compound  symmetry  system  theory  remark  result  expt.
wurtzite AlN (10-10) surface  -  d_slab = 5.4 Å  HSE06@PBE  -  EA 2.72 eV  AlN (P63mc): electron affinity 1.9 eV
ScNbO₄  Cmc2₁  -  LDA  doubtful  m_h* (harmonic average over directions) 1.534 m_e  -
Zn₈Se₂TeS₅  Pm  -  HSE06+D3(BJ)  -  calculated bandgap energy 1.86 eV  -
TaWN₂  Pmm2  Bi_Ta center (site 2 of 2), 1 of 6 replaced  r²SCAN+SOC  -  N(E) within ~0.4 eV of E_F 0.324 states/eV per atom  -
MgCdSn₂O₆  R3  -  PBEsol  -  cell length a 5.398 angstrom; cell parameter along the c axis 14.43 angstrom  -
HT-LiCoO₂  -  -  PBEsol  doubtful  mean electronic dielectric constant ε_∞ 8.863; n_∞ (orientational average) 2.977  -
AlInN₂ (11-20) surface  R3m  d_slab = 4.9 Å  PBEsol  -  surface energy γ 1.71 J m-2  -
Sb₂Se₃  Pnma  ultrathin sheet, 1-layer-thick film  rev-vdW-DF2  -  VBM depth below vacuum 5.36 eV  Sb2Se3 (orthorhombic, Pbnm setting, Pnma): ionisation energy 5.13 eV ((100) face, XPS valence band edge and secondary electron cut-off)